DFT results

compound & space group & case & method & remark & result & lab value \\
\hline
rock-salt zinc(II) sulfide & Fm$\bar{3}$m & -2.4% biaxial strain in the (001) plane, other dimensions held & DFT-PBEsol & - & R(589 nm) 29.77 %; index of refraction at 589 nm 3.402; k (589 nm) 0.009; index of refraction at 193 nm 1.475; k (193 nm) 2.550 & unstrained ZnS (phase not stated): refractive index = 2.3 (approximate) \\
tetragonal dicalcium lead tetraoxide & I4/mmm & on the lattice of Ca2ZrO4 & evGW0@r2SCAN & - & computed band gap 3.16 eV & Ca2PbO4 (Pbam): optical gap = 2.94 eV (from a Tauc plot, at an unstated temperature, by diffuse reflectance, on a powder) \\
rhombohedral Pb$_{5}$SSe$_{2}$Te$_{2}$ & R$\bar{3}$m & R-3m order with 43% unlike pairs & DFT-HSE06 & - & computed band gap 0.95 eV & - \\
rhombohedral HfZr$_{3}$S$_{6}$Se$_{2}$ & R$\bar{3}$m & on the lattice of TiZr3S6Se2 & DFT-PBEsol & - & computed band gap 0.00 eV & - \\
rhombohedral Ga$_{4}$Al$_{2}$N$_{3}$AsP$_{2}$ & R3 & +1.6% biaxial strain in the (0001) plane & MACE-MPA-0 (machine-learned potential) & - & strain-induced change in total energy 3.709 meV atom⁻¹; mean in-plane stress σ$_{∥}$ (positive = tensile) 2.338 GPa & - \\
trirutile lithium hexafluorotitanate & - & +0.8% biaxial strain in the (100) plane & GW (G₀W₀@r2SCAN) & - & computed smallest valence-to-conduction band gap at the same k-point 8.770 eV & - \\
KTlO & C2/m & -3.6% uniaxial strain along [010] & PET-OMat-S (machine-learned potential) & - & atomic volume 24.4 Å³/atom & unstrained KTlO (C2/m): volume = 23.41 Å³/atom (diffraction) \\
monoclinic Pd$_{7}$Li$_{3}$ & C2/m & - & PET-OMat-S (machine-learned potential) & - & arithmetic mean of the Voigt and Reuss shear moduli 35.27 GPa; modulus of elasticity (Hill average) 95.50 GPa; VRH Poisson's ratio 0.354; longitudinal sound speed in the polycrystalline material 4.227 km s⁻¹; aggregate shear-wave velocity V$_{S}$ 2.010 km s⁻¹; θ$_{D}$ from elastic constants 275.6 K & - \\
hexagonal Mn$_{2}$CrB$_{6}$ & P6/mmm & - & MS-PBEl & doubtful: it includes the strain energy of another functional's geometry & formation enthalpy -0.27 eV per atom & - \\
monoclinic Na$_{5}$BiO$_{5}$ & C2/m & - & SevenNet-0 (machine-learned potential) & - & atomic volume 14.4 Å³/atom & - \\
tetragonal Ni$_{4}$Cu$_{3}$ & I4/mmm & +1.5% biaxial strain in the (001) plane & DFT-PBEsol & - & density of states within about 0.2 eV of the Fermi energy 1.231 states/eV per atom; spin polarisation near the Fermi level -65.11 %; largest local magnetic moment (spin contribution) 0.455 μ_B; strain-induced change in total energy 3.038 meV atom⁻¹; mean in-plane stress σ$_{∥}$ (positive = tensile) 2.815 GPa & - \\
orthorhombic SrYAgSe$_{3}$ & Cmcm & +1.5% biaxial strain in the (100) plane & DFT-PBEsol & - & CBM effective mass 0.70 mₑ & - \\
cubic BaHfPb$_{2}$O$_{6}$ & F$\bar{4}$3m & - & DFT-r2SCAN & - & strong optical absorption onset E$_{onset}$ at 10 μm⁻¹ 3.749 eV; R(589 nm) 17.44 %; index of refraction at 589 nm 2.434; k (589 nm) 0.000; index of refraction at 193 nm 2.058; k (193 nm) 1.021 & - \\
monoclinic LiAs$_{3}$O$_{8}$ & C2/m & -3% biaxial strain in the (001) plane & DFT-r2SCAN & - & computed band gap 2.39 eV & - \\
tetragonal Be$_{2}$CuScTe$_{4}$ & I$\bar{4}$2m & - & DFT-r2SCAN & - & computed smallest valence-to-conduction band gap at the same k-point 1.738 eV & - \\
orthorhombic Sn$_{3}$Mg$_{2}$Se$_{2}$Te$_{3}$ & Immm & -1.5% biaxial strain in the (001) plane & DFT-HSE06 & - & computed smallest valence-to-conduction band gap at the same k-point 0.663 eV; strain-induced change in total energy 4.072 meV atom⁻¹; mean in-plane stress σ$_{∥}$ (positive = tensile) -1.581 GPa & - \\